DFT results

According to r²SCAN, corundum-type Mg₄Nb₂O₉ has a ΔH_f of -3.0 eV/atom. In experiments on Mg4Nb2O9 (P-3c1), the formation enthalpy is -4424 kJ/mol (powder, DSC heat of reaction of MgO with Nb2O5). At the PBE+D3 level, MnAl₂O₄ spinel (space group Fd-3m) (remark: D3 may have made this false) shows a bulk elastic modulus of 187 GPa. Experimentally, it has a bulk modulus of 200 GPa (single crystal, Brillouin scattering). According to PBE+U, scheelite-type PbMoO₄ (remark: without LO-TO splitting) has a highest-frequency Γ mode without LO–TO splitting of 857 1/cm. When it is measured, the highest zone-centre phonon is 876 cm⁻¹ (tetragonal wulfenite, powder, Raman spectroscopy). At the LDA level, β-pyrochlore RbOs₂O₆ shows a spin magnetic moment of Os of 0.00 μB.